Calculations on MgPtS3 (space group R-3) with r2SCAN+rVV10 yield a computed band gap Eg of 1.44 eV. Calculations on Si2Se3 (space group C2) with r²SCAN yield a bulk modulus K of 14 GPa. With r²SCAN, we obtain for Co9Fe3Si4 (space group Cmmm) a net spin moment of 1.31 μB/atom. With r2SCAN with spin-orbit coupling, by independent particles and with the shift to HSE06's gap, at long wavelengths, we obtain for AuSr2O3 (space group C2/m) (gap: HSE06, wavelength: 589, thickness: 500) an independent-particle refractive index with SOC in the long-wavelength limit of 2.39 and a static birefringence Δn (IPA, with SOC) of 0.622. In the lab, FeCsO2 (Pbca) shows an ordered moment of 3.9 μB (for Fe, neutron powder diffraction). With r2SCAN+U, we obtain for FeCsO2 (space group I-42d) a maximum on-site magnetic moment of 3.67 Bohr magnetons, a μ0M of 0.00 T and an energy by which FM order is favored over the best competing order of -343.7 meV per magnetic atom. Calculations on calcite LuBO3 (temperature: 300) with Boltzmann equation in r2SCAN yield a κl,avg at room temperature (r²SCAN) of 8.9 W/(m K), a lattice thermal conductivity along the least conductive direction at room temperature (BTE, r2SCAN) of 8.60 W/(m K), a ratio of κL in the most conductive direction to that in the least conductive at room temperature (Boltzmann transport, r²SCAN) of 1.10, a mean ratio of phonon line width to phonon frequency at room temperature (DFT-BTE, r2SCAN) of 1.65 % and a relative coherence contribution to the lattice thermal conductivity at room temperature (BTE, r2SCAN) of 2.54 %. Calculations on Nb4VO5 (space group P4/mmm) with GGA-PBEsol yield a G-modulus of 154 GPa and a Young's modulus of elasticity of 387 GPa. Calculations on the (130) facet of MgBa2AsP (space group Cmc2_1) with r2SCAN+rVV10 yield an E_vac − E_VBM of 3.21 eV. With r2SCAN+rVV10, we obtain for TlK2P7 (space group Cc) a pressure derivative of the average refractive index (dn/dP) of 136.11 10⁻³ per GPa, a largest stress-optical coefficient of 131.3 per TPa, a maximum acousto-optical figure of merit n⁶p²/(ρv³) for longitudinal sound waves of 439.16 10⁻¹⁵ s³/kg and a maximum Brillouin figure of merit n⁷p²/(ρv) of 5109.6 10⁻⁹ m² s/kg. Calculations on Al4Hf2C5 (space group R-3m) with r2SCAN+D4, with independent particles yield a 248 nm k value of the film of 1.38 and a n_film(248 nm) of 3.07. Calculations on V2Ti3O11 (space group C2/c) with r2SCAN+U yield a volume of 10.4 Å^3/atom. Calculations on Tl2PdAs4Se6S2 (space group C2/m) with r2SCAN+rVV10 yield a volume of 26.5 Å^3/atom.